First-principles data

formula; symmetry; case; functional; remark; result; experimental value
Si₂HCl₅; #14; under 0.5 GPa; HSEsol; -; calculated E_gap 5.86 eV; -
ordered HgSe₀.₈Te₀.₂; #156; -; DFT-PBEsol; -; atomic volume 30.1 A^3/atom; -
Ba₄Pt₂AuZn; #187; ε_biax = +1.6% in the (11-20) plane; DFT-HSE06; -; D(E) averaged from about 0.2 eV below to about 0.2 eV above EF 0.558 states/eV per atom; -
Cs3RbOCl2; Immm; -; AM05; -; atomic volume 37.1 A^3/atom; -
SrNiPb₃; #107; -; PET-OMat-S (machine-learned potential); -; bulk modulus K 45 GPa; -
B₂PN; #6; -; rSCAN; doubtful: it includes the strain energy of another functional's geometry; relative energy E_rel (reference: Amm2 ordering) 8.969 meV per atom; -
Ba₂SrSn₃O₉; #65; -; SevenNet-0 (machine-learned potential); -; atomic volume 14.4 A^3/atom; -
Sc3Sn; Pm-3m; -; DFT-PBEsol; -; "D(E) averaged from about 0.2 eV below to about 0.2 eV above EF 1.960 states/eV per atom; ⟨vF⟩ 1.937 10⁵ m/s; isotropic shear modulus μ (Hill approximation) 32.88 GPa; E_VRH 85.27 GPa; elastic constant C11 98.92 GPa; elastic constant C12 55.44 GPa"; -
MnFe₂Pt₂Ni₅; #99; -3.6% uniaxial deformation along [001]; DFT-PBEsol; -; "lattice parameter a 2.659 Å; lattice constant c 16.72 Å; D_calc 11.95 g cm⁻³; average nearest-neighbor distance 2.480 Å; minimum first-shell distance around Fe 2.433 Å; d_max from Fe to its first coordination shell 2.659 Å"; -
NbCd3; Pm-3m; -; DFT-r2SCAN; -; atomic volume 19.6 A^3/atom; volume = 18.72 Å³/atom (diffraction)
Mn₂NiMg₃; #123; -; WC; -; net magnetic moment μ 1.06 μ_B/atom; -
Mo₃Pt₂; #194; -; DFT-r2SCAN; doubtful: it includes the strain energy of another functional's geometry; ΔEf 0.51 eV atom⁻¹; -
Ga3AlPAs3; P3m1; +2% biaxial strain in the (10-10) plane, other dimensions held; DFT-PBEsol; -; "hole effective mass (harmonic mean over directions) 0.118 m0; E(ε) − E(0) 9.142 meV per atom; mean in-plane stress σ∥ (positive = tensile) 3.308 GPa"; -
Mg2ZnO3; P21/m; -; rev-vdW-DF2; doubtful: it relaxed to a cell whose proportions differ from the given one's by over 8%; electron effective mass m* 0.32 m0; -
RaAgSF; #129; -; DFT-HSE06; -; calculated E_gap 2.28 eV; -
Be2Zn2STe3; R3m; +1.12% shear strain between [11-20] and [0001]; revM11; -; calculated smallest direct gap 6.835 eV; -
ordered Hg₀.₄Cd₀.₆S; #160; -; DFT-r2SCAN; -; atomic volume 25.8 A^3/atom; -
m-hafnium oxide; -; -; DFT-HSE06; -; "minimum first-shell distance around O 2.031 Å; d_max from O to its first coordination shell 2.234 Å"; -
CoPtNiGa; #129; -; DFT (LDA); -; "D(E) averaged from about 0.2 eV below to about 0.2 eV above EF 1.047 states/eV per atom; spin polarization around the Fermi energy -58.17 %; maximum spin magnetic moment on a single atom 1.047 Bohr magnetons"; -
Al₄PAsSb₂; #8; +3% uniaxial deformation along [001], cell otherwise fixed; GW (G₀W₀@r2SCAN); -; calculated smallest direct gap 1.773 eV; -
KNaPH; P3m1; -; AM05; -; "hole effective mass (harmonic mean over directions) 1.018 m0; isotropic shear modulus μ (Hill approximation) 8.61 GPa; E_VRH 22.10 GPa; elastic constant C11 43.06 GPa; elastic constant C12 17.95 GPa"; -
Sc₄ZrFe₅; #123; under 6 GPa; optB88-vdW; -; net magnetic moment μ 0.23 μ_B/atom; -
HfNiGe; #62; -; PBEsol+DMFT; -; "highest long-lived on-site d-electron moment in the paramagnetic (PM) phase 0.022 Bohr magnetons; max. d-shell μ_inst 1.010 Bohr magnetons; quasiparticle mass renormalization 1.157"; -
Ta₄Rh; #87; ε_biax = -1.5% in the (001) plane; BEEF-vdW; -; calculated E_gap 0.00 eV; -